Measurements on FeSO4·H2O (C2/c) find a bulk modulus of 45.2 GPa (high-pressure XRD).
Task: estimate the B3LYP result for szomolnokite (FeSO4·H2O).
Answer: bulk modulus K 46 GPa